First-principles data

[r²SCAN] MgMnSn (P4/nmm): lattice constant a = 4.308 Å, lattice constant c = 6.869 Å, density = 5.158 g/cm³, mean distance to the nearest neighbour = 2.838 Å
[r²SCAN] GeSe2 (I-42d, No. 122), (110) plane strained biaxially by +3%: lattice constant a = 5.968 Å, lattice constant c = 9.816 Å, density = 4.387 g/cm³, mean distance to the nearest neighbour = 2.378 Å, shortest distance from Ge to its first shell of neighbours = 2.378 Å, longest distance from Ge to its first shell of neighbours = 2.382 Å; vs lab value: unstrained GeSe2 (I-42d): a = 5.731, c = 9.691 Å (powder X-ray diffraction); unstrained GeSe2 (orthorhombic): density 4.345 g/cm³
[r2SCAN+D3(BJ)] Nb3S2 (I4/mmm, No. 139): lattice constant a = 3.333 Å, lattice constant c = 15.21 Å, density = 6.739 g/cm³, mean distance to the nearest neighbour = 2.552 Å, mean distance from Nb to its 8 nearest neighbours = 2.747 Å
[HSE06+D3] Sc2CF2 (R-3m, No. 166), (0001) plane strained biaxially by +1.5%: lattice constant a = 3.311 Å, lattice constant c = 21.44 Å, density = 3.425 g/cm³, mean distance to the nearest neighbour = 2.227 Å, shortest distance from C to its first shell of neighbours = 2.284 Å, longest distance from C to its first shell of neighbours = 2.284 Å
[r²SCAN] Ga5NAs4 (Imm2, No. 44): lattice constant a = 3.852 Å, lattice constant b = 19.36 Å, lattice constant c = 5.375 Å, density = 5.487 g/cm³, mean distance to the nearest neighbour = 2.259 Å
[PBEsol] TiAg3 (P63/mmc), +1% biaxial strain in the (0001) plane: lattice constant a = 5.831 Å, lattice constant c = 4.581 Å, density = 9.146 g/cm³, mean distance to the nearest neighbour = 2.836 Å, shortest distance from Ag to its first shell of neighbours = 2.836 Å, longest distance from Ag to its first shell of neighbours = 2.935 Å
[r2SCAN+D3(BJ)] 1T-TiS2: lattice constant a = 3.403 Å, lattice constant c = 5.697 Å, density = 3.254 g/cm³, mean distance to the nearest neighbour = 2.415 Å, shortest distance from Ti to its first shell of neighbours = 2.415 Å, longest distance from Ti to its first shell of neighbours = 2.415 Å; vs lab value: a = 3.407, c = 5.695 Å (CdI2 type, single crystal, X-ray diffraction), density 3.28 g/cm³
[r²SCAN] MoPd4 (R-3m, No. 166), (0001) plane strained biaxially by -1.5%: lattice constant a = 2.722 Å, lattice constant c = 34.32 Å, density = 11.80 g/cm³, mean distance to the nearest neighbour = 2.722 Å, shortest distance from Mo to its first shell of neighbours = 2.722 Å, longest distance from Mo to its first shell of neighbours = 2.727 Å
[HSE06+D3] HfS2 (R-3m, No. 166), [0001] axis strained uniaxially by +0.5%: lattice constant a = 3.617 Å, lattice constant c = 18.50 Å, density = 5.763 g/cm³, mean distance to the nearest neighbour = 2.533 Å, shortest distance from S to its first shell of neighbours = 2.533 Å, longest distance from S to its first shell of neighbours = 2.533 Å; vs lab value: unstrained HfS2 (hexagonal, P-3m1): density 6.03 g/cm³ (theoretical density)
[r2SCAN+D3(BJ)] bismuthinite (Bi2S3) (Pnma), -0.8% uniaxial strain along [001]: lattice constant a = 11.38 Å, lattice constant b = 3.989 Å, lattice constant c = 10.98 Å, density = 6.845 g/cm³, mean distance to the nearest neighbour = 2.656 Å, shortest distance from Bi to its first shell of neighbours = 2.610 Å; vs lab value: Bi2S3 (Pnma): a = 11.354, b = 3.991, c = 11.188 Å (diffraction, on the paper's own axes); unstrained Bi2S3 (orthorhombic, Pnma): density 6.78 g/cm³ (298 K)
[HSE06] ordered In0.25Ga0.75N (R3m, No. 160): lattice constant a = 3.262 Å, lattice constant c = 32.19 Å, density = 6.382 g/cm³, mean distance to the nearest neighbour = 1.960 Å, shortest distance from In to its first shell of neighbours = 2.077 Å, longest distance from In to its first shell of neighbours = 2.162 Å
[r²SCAN] YSc2In2N5 (R-3m, No. 166): lattice constant a = 3.313 Å, lattice constant c = 39.68 Å, density = 6.321 g/cm³, mean distance to the nearest neighbour = 2.313 Å, shortest distance from Sc to its first shell of neighbours = 2.276 Å, longest distance from Sc to its first shell of neighbours = 2.305 Å